Computed values

Within DFT-LDA, LaCo₅ (Cccm) (uniaxially strained by -2.4% along [010]) is found to have a largest local spin magnetic moment μ_spin of 1.224 Bohr magnetons, a strain energy Es of 2.419 meV atom⁻¹ and a uniaxial stress (tension positive) of -2.556 GPa. In the lab, unstrained LaCo5 (P6/mmm) shows an ordered moment of 1.76 μB (for Co, 293 K, time-of-flight neutron powder diffraction).
ordered MoS₀.₂₅Se₁.₇₅ (P3m1) (under biaxial strain of +1% in the (0001) plane) was studied in GFN1-xTB (tight binding), where its computed band gap equals 0.52 eV.
Within DFT-LDA, Pb3CdSeTe3 (Pmmm) (-3.6% uniaxial strain along [010], other dimensions held) is found to have a uniaxial stress (tension positive) of -5.740 GPa.
Within DFT-LDA, BaTiO₃ (barium metatitanate) (Amm2) (under biaxial strain of -1.2% in the (001) plane) (remark: doubtful) is found to have a hole conductivity effective mass (directional harmonic mean) of 1.155 m₀.
Within DFT-LDA, ordered MgS₀.₅Te₀.₅ (P3m1) is found to have an atomic volume of 26.8 Å³ per atom.
Na4Mn5O12 (P-3) was studied in r2SCAN meta-GGA, where its magnetic moment equals 0.71 Bohr magnetons per atom.
Within DFT (PBEsol), Nb₂S₅ (I4/mmm) (P = 4 GPa) is found to have an atomic volume of 30.8 Å³ per atom.
Within DFT (PBEsol), LaIr3GeSi (P6/mmm) is found to have an atomic volume of 17.0 Å³ per atom.
Within LDA+U, WCrO₆ (P4mm) (remark: doubtful: it relaxed to a cell whose proportions differ from the given one's by over 8%) is found to have a computed band gap of 0.00 eV.
Within PBE+D3(BJ), WZ indium monophosphide (under biaxial strain of -1% in the (0001) plane) (remark: without LO-TO splitting) is found to have a highest Γ-point phonon frequency of 332 cm^-1. Experiment gives unstrained InP (zinc blende (B3), F-43m) a highest zone-centre phonon of 306.9 cm⁻¹ (confocal micro-Raman).
HfNbCN (R3m) was studied in PET-OMat-S (machine-learned potential), where its enthalpy of formation equals -1.15 eV atom⁻¹.
ordered Ba₀.₅Sr₀.₅ZrO₃ (P4/mmm) was studied in DFT (PBE), where its ρ equals 5.644 g/cc, its mean nearest-neighbour (NN) spacing equals 2.265 Å, its lattice constant a equals 4.200 Å, its c lattice constant equals 8.398 Å and its shortest Zr nearest-neighbor distance equals 2.073 Å.
Within DFT (PBE), KYPt₂As₂ (Pmm2) is found to have a mean density of states in a window of roughly ±0.2 eV centred on EF of 0.483 states/eV per atom.
CaSnCl₄ (P4/nmm) (P = 4 GPa) was studied in rev-vdW-DF2, where its lattice constant a equals 5.129 Å, its c lattice constant equals 10.26 Å, its ρ equals 3.699 g/cc, its mean nearest-neighbour (NN) spacing equals 2.715 Å, its smallest first-neighbour distance of calcium equals 2.845 Å and its maximum first-shell Ca–neighbour separation r_max equals 2.995 Å.
GeZrO₄ (R3̄m) (same cell size and shape as HfZrO₄) was studied in DFT (PBEsol), where its conduction-band effective mass equals 0.49 m₀.
Within r2SCAN meta-GGA, ZrNbN₂ (Pmma) is found to have a lattice constant a of 5.530 Å, a cell length b of 3.076 Å, a c lattice constant of 5.331 Å, a ρ of 7.768 g/cc and a mean nearest-neighbour (NN) spacing of 2.249 Å.
NiAl7 (C2/m) (-0.75% biaxial strain in the (001) plane) was studied in DFT (PBEsol), where its computed band gap equals 0.00 eV.
AlNbO₄ (aluminum orthoniobate) (P4̄m2) was studied in DFT (PBEsol), where its enthalpy of formation equals -2.71 eV atom⁻¹.
InGa₂P₃ (Imm2) (P = 8 GPa) was studied in DFT (PBEsol), where its lattice constant a equals 3.821 Å, its cell length b equals 11.50 Å, its c lattice constant equals 5.445 Å, its ρ equals 4.817 g/cc and its mean nearest-neighbour (NN) spacing equals 2.316 Å.
Within DFT (PBE), CaCdZn2O4 (Amm2) is found to have an enthalpy of formation of -1.65 eV atom⁻¹.
Within DFT (PBEsol), Rh2CoNiAl4 (P4/mmm) is found to have a lattice constant a of 5.827 Å, a c lattice constant of 2.928 Å, a ρ of 7.205 g/cc and a mean nearest-neighbour (NN) spacing of 2.520 Å.
TiO2-II (Pbcn) (-1% uniaxial strain along [010]) was studied in r2SCAN meta-GGA (remark: doubtful), where its conduction-band effective mass equals 2.00 m₀. In the lab, unstrained TiO2 (anatase, I41/amd) shows an electron mass of 1 m_e (smallest effective mass, slightly oxygen-deficient).
Within DFT (PBEsol), KCd₄P₃ (R3̄m) (under biaxial strain of +3% in the (0001) plane, other dimensions fixed) is found to have a lowest zone-center optical phonon frequency (negative if imaginary) of 37.45 cm^-1.
NiCu₂Zn (P4/mmm) was studied in r2SCAN meta-GGA, where its atomic volume equals 11.5 Å³ per atom. In the lab, it shows a volume of 12.01 Å³/atom (diffraction).
B2 HfRu (Pm3̄m) (under biaxial strain of -1% in the (110) plane) was studied in revPBE, where its mean density of states in a window of roughly ±0.2 eV centred on EF equals 0.215 states/eV per atom.
HfZrSi2O8 (C2/m) was studied in SevenNet-0 (machine-learned potential), where its atomic volume equals 14.0 Å³ per atom.
Ag₂NiSn (Pm) (under biaxial strain of +1.5% in the (001) plane) was studied in DFT (PBEsol), where its lattice constant a equals 5.271 Å, its cell length b equals 4.512 Å, its c lattice constant equals 5.555 Å, its ρ equals 9.885 g/cc, its mean nearest-neighbour (NN) spacing equals 2.683 Å and its smallest first-neighbour distance of tin equals 2.618 Å.
Within mBJ, BaSr₂Hf₃O₉ (P4/mmm) is found to have a conduction-band effective mass of 0.56 m₀.
Within DFT (PBEsol), Co₄PtGe (P6̄m2) is found to have a magnetic moment of 0.92 Bohr magnetons per atom.
Within MACE-MPA-0 (machine-learned potential), AuAg₂Sn (Amm2) is found to have a bulk elastic modulus of 70 GPa.
Within DFT (PBE), YPtZn (I4mm) is found to have a mean density of states in a window of roughly ±0.2 eV centred on EF of 0.446 states/eV per atom and a mean Fermi speed of 5.234 10⁵ m/s.
Within PET-OMat-S (machine-learned potential), WC-type vanadium(III) nitride is found to have a bulk elastic modulus of 348 GPa. Experimentally, VN (Fm-3m) has a bulk modulus of 268 GPa (single crystal, film, Voigt-Reuss-Hill average of measured single-crystal elastic constants).